Computed values

compound & space group & case & experimental value & method & remark & result \\
\hline
rock-salt aluminum nitride (110) & - & 4.3 Å film & - & DFT (PBEsol) & - & γ_surf 3.72 J m-2 \\
W3MoS6Se2 & Cm & neutral S-on-Se antisite (next to 3 W), 36-atom cell, from the pure elements & - & DFT-LDA & doubtful: it includes the strain energy of another functional's geometry & defect formation enthalpy ΔHf -0.62 eV \\
WMo2 (001) & Fmmm & 13.3 Å film & - & DFT (PBEsol) & - & density of states within about 0.2 eV of the Fermi energy 0.765 states/eV per atom \\
SiO2 & P6222 & - & SiO2 (phase not stated): formation enthalpy -910.7 kJ/mol, or -3.146 eV/atom (298 K) & DFT (PBEsol) & - & ΔHf -2.76 eV/atom \\
LaNiSnH2 (11-20) & P63/mmc & 6.7 Å film & - & DFT (r2SCAN) & - & γ_surf 1.25 J m-2 \\
vanadium diselenide & P-3m1 & ultrathin sheet, 4 layers & - & LDA (VWN) & not the ground state & density of states within about 0.2 eV of the Fermi energy 0.771 states/eV per atom; largest on-site spin moment 0.000 μ_B \\
orthorhombic perovskite strontium hafnate & Pnma & - & SrHfO3 (Pnma): band gap 6.1 eV (film, spectroscopic ellipsometry) & DFT (PBE) & - & calculated Eg^dir 4.425 eV \\
SrPbSiGeO6 & Pmmm & - & - & DFT (PBE) & doubtful: it includes the strain energy of another functional's geometry & ΔE_mix vs. P4/mmm SrPbGe2O6 and P4/mmm SrPbSi2O6 2.297 meV/atom \\
rhombohedral bismuth iodide & - & ultrathin sheet, 2 layers & - & SevenNet-0+D3(BJ) (machine-learned potential) & - & cleavage energy Ecl 0.21 J m-2 \\
Zr2CN (10-10) & R-3m & 3.8 Å film & - & DFT (PBE) & - & density of states within about 0.2 eV of the Fermi energy 0.330 states/eV per atom \\
monoclinic indium monoselenide & - & ultrathin sheet, 2 layers & - & PBE+D3 & - & IP 5.42 eV \\
HfWO4 (100) & P21 & 9.8 Å film & - & DFT (PBEsol) & - & ⟨dNN⟩ 2.002 Å; separation of the film's two opposite outermost atomic planes 9.039 Å; minimum distance between any two atoms 1.890 Å \\
TiW3 & C2/m & - & - & DFT (r2SCAN) & - & ΔHf -0.05 eV/atom \\
ScNbC2 & R-3m & under +1% of biaxial strain in the (0001) plane ({111} on the underlying cubic axes) & - & DFT (PBEsol) & - & lattice parameter along the a axis 3.207 Å; cell length c 15.65 Å \\
CoNiAl2 & P4/mmm & - & - & PET-OMat-S (machine-learned potential) & - & V/N 11.8 A^3/atom \\
PtRh2Co3 & P1 & - & - & DFT (r2SCAN) & - & lattice parameter along the a axis 2.677 Å; b lattice parameter 4.949 Å; cell length c 6.262 Å; mass per unit volume 12.46 g/cm^3; ⟨dNN⟩ 2.540 Å; average bond length from Pt to its 12 closest atoms 2.639 Å \\
Mg2TaMoO6 & R3 & neutral Mg vacancy (site 1 of 2), 40-atom cell & - & PW91 & not the ground state & total spin magnetic moment of the cell 10 μ_B; largest on-site spin moment 1.966 μ_B \\
ZrVC2 & R-3m & - & - & DFT (PBEsol) & - & ΔHf -0.63 eV/atom \\
indium(III) bromide & C2/m & ultrathin sheet, 2 layers & - & r2SCAN+D3(BJ) & - & conduction-band effective mass 0.53 m0 \\
RuIr (110) & P4/mmm & 7.7 Å film & - & MACE-MPA-0 (machine-learned potential) & - & γ_surf 2.82 J m-2 \\
Ru2GeSi & P21 & - & - & DFT (PBEsol) & - & bulk elastic modulus 212 GPa \\
Sn2Si3C4Ge & P3m1 & phosphorus-for-carbon substitution (next to 3 Si and 1 Sn), 1 in 16 & - & PBE+D3 & doubtful: it includes the strain energy of another functional's geometry & energy of substitution -0.84 eV \\
silver aluminum disulfide (11-20) & P3m1 & 15.7 Å film & - & HSE06@PBE & - & IP 6.50 eV \\
alpha-calcium hydride (010) & - & 3.5 Å film & - & HSE06@PBE & - & electron affinity (EA) 1.32 eV \\
MoSi2-type AlAu2 (001) & I4/mmm & 13.1 Å film & - & DFT (PBEsol) & - & ⟨dNN⟩ 2.725 Å; minimum distance between any two atoms 2.685 Å \\
zinc-blende ZnSe & F-43m & (110) surface, 15.9 Å film & surface energy 0.6 J/m² ((110) face, fracture energy, fracture experiments) & CHGNet 0.3.0+D3(BJ) (machine-learned potential) & - & γ_surf 0.51 J m-2 \\
ZrBeSi (11-20) & P63/mmc & 3.7 Å film & - & WC & doubtful: it includes the strain energy of another functional's geometry & γ_surf 2.40 J m-2 \\
BiSbSeTe2 & P21/m & ultrathin sheet, 2 layers & - & MACE-MPA-0+D3(BJ) (machine-learned potential) & - & cleavage energy Ecl 0.45 J m-2 \\
zinc-blende ZnS (110) & F-43m & 5.7 Å film & - & r2SCAN+rVV10 & doubtful: it includes the strain energy of another functional's geometry & γ_surf 0.71 J m-2 \\
InGa3Al2P6 & P1 & neutral interstitial phosphorus, 24-atom cell, from the pure elements & - & DFT (PBE) & - & defect formation enthalpy ΔHf 3.12 eV \\
nickel monoxide (101) & P42/mmc & 12.1 Å film & - & DFT (PBEsol) & - & ⟨dNN⟩ 1.837 Å; separation of the film's two opposite outermost atomic planes 10.83 Å; minimum distance between any two atoms 1.765 Å \\
Hf8Al3Ga & P422 & - & - & RPBE & doubtful: it includes the strain energy of another functional's geometry & ΔHf -0.29 eV/atom \\